First-principles data

orthorhombic TaVS$_5$ (Pmm2); LDA; magnetic moment per atom: 0.1 μB per atom
orthorhombic zirconium titanate (ZrTiO$_4$) (Cmmm), -2.4% equibiaxial strain in (100), other strain components zero; GW (G0W0@PBEsol); theoretical VBM–CBM gap: 3.7 eV; vs experiment: unstrained ZrTiO4 (alloy, Pbcn): band gap 3.65 eV (diffuse reflectance at room temperature)
monoclinic Hf$_5$NbN$_6$ (C2/m), (001) plane strained biaxially by -0.75%; GGA-PBE; electronic DOS in a window of about ±0.4 eV centered on the Fermi energy: 0.301 states/eV per atom; total energy per atom referenced to zero strain: 2.086 meV/atom; mean in-plane normal stress in the tension-positive convention: -3.781 GPa
monoclinic Sn$_6$SiC$_5$ (Cm); r²SCAN; ΔE$_f$: 0.9 eV per atom